Compound, Space group, System, Functional, Remark, Result, measured
Nb2WMo, "P2/m, no. 10", "Sc at the Nb position, 6.25% Sc", DFT-PBE, -, unit cell dimension a 2.806 Å; unit cell dimension b 4.566 Å; length of lattice vector c 5.356 Å; avg. dopant–NN distance (8 neighbors) 2.836 Å; ΔV/V (per-atom volumes) 0.401 %, -
FePtPdNi, "Pmmm, no. 47", "Al at the Pt position, 25% Al", DFT-PBEsol, -, unit cell dimension a 3.662 Å; unit cell dimension b 3.761 Å; length of lattice vector c 3.752 Å; avg. dopant–NN distance (12 neighbors) 2.622 Å; ΔV/V (per-atom volumes) -0.946 %, -
ZnTe, "I-4m2, no. 119", "Cl at the Te position, under +1.2% of biaxial strain in the (001) plane, 12.5% Cl", DFT-PBE, -, unit cell dimension a 4.423 Å; length of lattice vector c 6.053 Å; avg. dopant–NN distance (4 neighbors) 2.682 Å; ΔV/V (per-atom volumes) -0.182 %, -
alpha-AgF2, Pbca, -, PBE+D3(BJ), -, unit cell dimension a 5.260 Å; unit cell dimension b 5.678 Å; length of lattice vector c 5.798 Å; density 5.596 g/cm³; mean nearest-neighbour (NN) spacing 2.112 Å; mean interlayer d-spacing 2.899 Å, "a = 5.101, b = 5.568, c = 5.831 Å (diffraction, on the paper's own axes), density 5.942 g/cm³ (293 K)"
MnS, "R-3m, no. 166", "N at the S position, 1 in 14", DFT-PBEsol, -, unit cell dimension a 3.513 Å; length of lattice vector c 8.506 Å; avg. dopant–NN distance (6 neighbors) 2.031 Å; ΔV/V (per-atom volumes) -5.006 %, -
Mo3CrN4, "P-6m2, no. 187", "W at the Mo position (site 2 of 2), 1 in 12", DFT-PBE, doubtful, unit cell dimension a 2.818 Å; length of lattice vector c 11.19 Å; avg. dopant–NN distance (6 neighbors) 2.187 Å; ΔV/V (per-atom volumes) 0.139 %, -
SnPb3Se4, Pm-3m, -, DFT-PBEsol, -, unit cell dimension a 6.068 Å, -
CuIn2O4, "I41/amd, no. 141", -, DFT-PBEsol, -, unit cell dimension a 6.301 Å; length of lattice vector c 8.916 Å, -
Cd3SSe2, "P-3m1, no. 164", "P at the S position, 1 in 4", DFT-PBEsol, -, unit cell dimension a 3.925 Å; length of lattice vector c 9.655 Å; avg. dopant–NN distance (6 neighbors) 2.692 Å; ΔV/V (per-atom volumes) -0.104 %, -
MgHg3Zn2S6, P3m1, -, DFT-PBE, -, unit cell dimension a 4.064 Å; length of lattice vector c 20.10 Å, -
MgZn4S4Se, R3m, -, DFT-r2SCAN, -, unit cell dimension a 3.886 Å; length of lattice vector c 47.68 Å, -
InAlGa2O6, "R3, no. 146", "Cd at the In position, 1 in 4", DFT-PBE, -, unit cell dimension a 5.135 Å; length of lattice vector c 13.83 Å; avg. dopant–NN distance (6 neighbors) 2.271 Å; ΔV/V (per-atom volumes) 0.475 %, -